## bismoclite (BiOCl)
BEEF-vdW results
mean atomic volume: 20.9 Å^3/atom
experiment: volume = 18.49 Å³/atom (293 K, diffraction)

## BaLa2In2Se7 in Pbam
r2SCAN+rVV10 results
mean atomic volume: 27.6 Å^3/atom

## β-Ba2TiO4
rev-vdW-DF2 results
mean atomic volume: 17.6 Å^3/atom
experiment: volume = 17.61 Å³/atom (diffraction)

## cubic RbBH4 in F-43m
AM05 results
mean atomic volume: 14.3 Å^3/atom

## wolframite-type MnMoO4
r2SCAN+rVV10 results
mean atomic volume: 11.0 Å^3/atom
experiment: MnMoO4 (C2/m): volume = 14.23 Å³/atom (diffraction)

## green phase BaDy2CuO5
HSEsol results
mean atomic volume: 13.2 Å^3/atom
experiment: volume = 13.81 Å³/atom (diffraction)

## Ba9SrTi10O30 in P4
PBE+D3 results
mean atomic volume: 12.8 Å^3/atom

## alpha-MnSO4
HSE06 results
mean atomic volume: 12.3 Å^3/atom
experiment: volume = 12.09 Å³/atom (diffraction)

## orthorhombic ZnSiN2 in Pna21
BLYP results
mean atomic volume: 10.8 Å^3/atom

## orthorhombic BeSiN2
r2SCAN, at 300 K with vibrations results
mean atomic volume: 8.4 Å^3/atom
experiment: volume = 8.36 Å³/atom (diffraction)

## Y3Sc2Al3O12 in Ia-3d
optB86b-vdW results
mean atomic volume: 11.8 Å^3/atom
experiment: volume = 11.55 Å³/atom (diffraction)

## tetragonal PtS
PBE results
mean atomic volume: 19.1 Å^3/atom
experiment: volume = 18.36 Å³/atom (diffraction)

## thiospinel CuRh2S4
vdW-DF-cx results
mean atomic volume: 16.6 Å^3/atom
experiment: volume = 16.76 Å³/atom (diffraction)

## BiTeI in P3m1
vdW-DF3-opt2 results
mean atomic volume: 37.9 Å^3/atom

## hauerite (MnS2)
vdW-DF2 results
mean atomic volume: 19.9 Å^3/atom
experiment: volume = 18.76 Å³/atom (diffraction)

## TiOBr in Pmmn
vdW-DF3-opt2 results
mean atomic volume: 17.8 Å^3/atom
experiment: volume = 18.77 Å³/atom (diffraction)

## Cs4Ge(P2Se6)2 in Pca21
RPBE results
remark: it relaxed far from the starting structure
mean atomic volume: 42.4 Å^3/atom
experiment: volume = 32.01 Å³/atom (293 K, diffraction)

## Yb in Fm-3m
r2SCAN results
mean atomic volume: 35.1 Å^3/atom
experiment: Yb (P63/mmc): volume = 41.63 Å³/atom (diffraction)

## Sr2CaWO6 in P21/c
r2SCAN results
mean atomic volume: 13.9 Å^3/atom
experiment: volume = 13.84 Å³/atom (293 K, diffraction)

## CsCeCdSe3 in Cmcm
LDA results
mean atomic volume: 30.5 Å^3/atom
experiment: volume = 32.91 Å³/atom (153 K, diffraction)

## Re2O7 in P212121
PBE results
remark: it relaxed far from the starting structure
mean atomic volume: 17.1 Å^3/atom
experiment: volume = 14.38 Å³/atom (diffraction)

## LiF in Fm-3m
r2SCAN, at 300 K with vibrations results
mean atomic volume: 8.3 Å^3/atom
experiment: volume = 8.17 Å³/atom (diffraction)

## tolbachite (CuCl2)
PET-OMATPES (a learned potential that was trained on r2SCAN), at its own relaxed structure and not DFT's results
mean atomic volume: 22.5 Å^3/atom
experiment: volume = 21.92 Å³/atom (diffraction)

## spinel ZnCo2O4
BEEF-vdW results
mean atomic volume: 9.8 Å^3/atom

## RbSn2Br5 in I4/mcm
LDA results
mean atomic volume: 29.0 Å^3/atom

## CsYHgSe3 in Cmcm
vdW-DF2 results
mean atomic volume: 34.7 Å^3/atom
experiment: volume = 30.65 Å³/atom (153 K, diffraction)

## α-alane (AlH3)
PBE0 results
mean atomic volume: 8.3 Å^3/atom
experiment: AlH3 (Pnnm): volume = 9.52 Å³/atom (293 K, diffraction)

## alpha-Cd3P2 in P42/nmc
BEEF-vdW results
mean atomic volume: 25.0 Å^3/atom
experiment: Cd3P2 (Pn-3m): volume = 22.25 Å³/atom (diffraction)

## KB3O5 in P21/c
B3LYP results
mean atomic volume: 12.6 Å^3/atom

## B2 YRh
PET-MAD (a learned potential that was trained on r2SCAN), at its own relaxed structure and not DFT's results
mean atomic volume: 19.9 Å^3/atom
experiment: volume = 19.77 Å³/atom (diffraction)

## Fe2GeO4 in Fd-3m
r2SCAN+D3 results
remark: D3 may have made this false
mean atomic volume: 10.4 Å^3/atom
experiment: volume = 10.63 Å³/atom (diffraction)

## Na2CdGe2S6 in Cc
optB86b-vdW results
mean atomic volume: 24.0 Å^3/atom
experiment: volume = 23.99 Å³/atom (296 K, diffraction)